Computed values

- BaAlGeF (space group P4/nmm), (101) surface, 7.7 Å film: r²SCAN computed Eg^dir 0.150 eV
- CsH2N, (110) film, about 10 Å thick (on the ordered crystal's own axes), with Li for the outermost H: HSE06 computed Eg^dir 0.670 eV
- germanium oxide (GeO₂) (space group Pna2₁), (010)-oriented surface, 10.8 Å film: HSE06 computed Eg^dir 4.075 eV; vs experimental value: bulk GeO2 (rutile, P42/mnm): band gap = 4.68 eV (10 K, optical absorption)
- Sr₂PtH₆ (space group Cmce), (110)-oriented surface, 5.1 Å film: N12-SX computed Eg^dir 3.501 eV
- CsGaCl₃ (space group P1̄), (010)-oriented surface, 19.9 Å film: HSE06 computed Eg^dir 5.025 eV
- thallium trifluoride (TlF₃) (space group Pnma), (100)-oriented surface, 8.8 Å film: HSE06 computed Eg^dir 2.865 eV
- Ca₂MgSe₃ (space group Immm), (100)-oriented surface, 4.0 Å film: HISS computed Eg^dir 3.565 eV
- Ga2Al2P3As (space group P3m1), (11-20) surface, 5.8 Å film: LDA computed Eg^dir 1.106 eV
- Sr3As2 (space group Immm), (010) surface, 11.9 Å film: PBEsol computed Eg^dir 0.226 eV
- RbLi₂F₃ (space group I4/mmm), (100)-oriented surface, 5.8 Å film: optPBE-vdW computed Eg^dir 5.239 eV
- K₂Na₂HgAs₂ (space group R3̄m), (0001)-oriented surface, 9.4 Å film: HSE03 computed Eg^dir 1.099 eV
- InAl₄N₂P₃ (space group R3m), (112̄0)-oriented surface, 7.3 Å film: HSE12s+SOC computed Eg^dir 1.929 eV